Computed values

mixed-valence perovskite CsAuI3 | PBEsol | computed energy band gap: 0.70 eV [lab value: optical gap = 1.31 eV (distorted perovskite, optical reflectivity)]
InAl5N6 (space group P3m1, No. 156), sheared by +5.4% between the [1-100] and [11-20] axes | HSE06@PBE | computed energy band gap: 2.47 eV
rock-salt HfN (space group Fm-3m) | PBEsol | density of states within about 0.2 eV of the Fermi energy: 0.300 states/eV per atom | average v_F: 11.01 10⁵ m/s | shear modulus (VRH average): 168.4 GPa | Young's modulus E in the Hill approximation: 422.6 GPa | C11: 627.9 GPa | C12: 117.4 GPa [lab value: shear modulus = 202 GPa (cubic), Young's modulus = 420 GPa (ceramic, 298 K, stoichiometric, porosity unknown), C11 = 679 GPa (rock salt), C12 = 119 GPa (295 K, neutron scattering)]
BaSrZrPbO6 (space group F-43m, No. 216) | PBE0@PBE | computed energy band gap: 4.86 eV
HfVO4 (space group P21), spins ferromagnetic | PBE+U | net magnetic moment μ: 0.17 μ_B/atom
PbAs2O2Te2 (space group R-3m, No. 166) | r²SCAN+rVV10 | volume per atom: 21.1 Å3/atom
AgZr2 (space group I4/mmm) | RPBE | density of states within about 0.2 eV of the Fermi energy: 0.637 states/eV per atom | average v_F: 4.018 10⁵ m/s
YAlN2 (space group P3m1, No. 156) | PBE | static dielectric constant: 12.7
Cd4S2SeTe (space group P3m1), P3m1 order with 10% unlike pairs | PBEsol | ΔE relative to the P3m1 ordered structure (40% unlike pairs): -2.755 meV atom⁻¹
MnNiAlO4 (space group Imma, No. 74) | r2SCAN | highest spin moment of any atom: 4.110 μB
CuZnAlAs2 (space group Pmmm) | PBE | cell length a: 3.706 Å | unit cell dimension b: 3.827 Å | c-axis lattice parameter: 7.102 Å | density ρ: 5.041 g cm⁻³ | average nearest-neighbor distance ⟨d_NN⟩: 2.566 Å
GaAlBN3 (space group P3m1, No. 156), at 3 GPa | PBE | harmonic mean of the directional hole effective masses: 0.676 mₑ
InSe, free-standing 2D crystal, in-plane strain: +1.5%, biaxial | PBE+D3(BJ)+SOC | IP: 5.83 eV
ZnAl2SnO6 (space group P-3m1, No. 164), -2% (0001) biaxial strain | PBE+D3(BJ) | volume per atom: 11.2 Å3/atom
L12 NiPt3 (space group Pm-3m, No. 221) | PBE (remark: not the ground state) | volume per atom: 14.6 Å3/atom
TiWCo4 (space group F-43m, No. 216), uniaxially strained by -1% along [110] | MACE-MPA-0 (machine-learned potential) | volume per atom: 12.2 Å3/atom
Cs3KAg2As2 (space group Pm) | PBE | min. optical phonon freq. at Γ (imag. as negative): 36.49 cm⁻¹
Sc2V2GeSi (space group P4mm, No. 99) | PBE | volume per atom: 16.9 Å3/atom
beta-Sn (space group I41/amd), +1% biaxial strain in the (110) plane | PBEsol | strain perpendicular to the (110) plane: -0.759 %
Ge6SSe3Te2 (space group Pm, No. 6) | LDA | formation energy per atom: -0.18 eV atom⁻¹
SnGeO4 (space group Cmmm, No. 65), uniaxially strained by +1.5% along [001] | GW (G0W0 from PBE) | computed energy band gap: 2.41 eV
Li2F (space group P-3m1), +0.8% uniaxial strain along [11-20] | PBE (remark: doubtful) | density of states within about 0.2 eV of the Fermi energy: 0.137 states/eV per atom
In2PAs (space group P-4m2, No. 115), +1% (001) biaxial strain | PBE | computed minimum direct energy gap: 0.228 eV
CaZn5O6 (space group P31m, No. 157) | PBE | volume per atom: 13.2 Å3/atom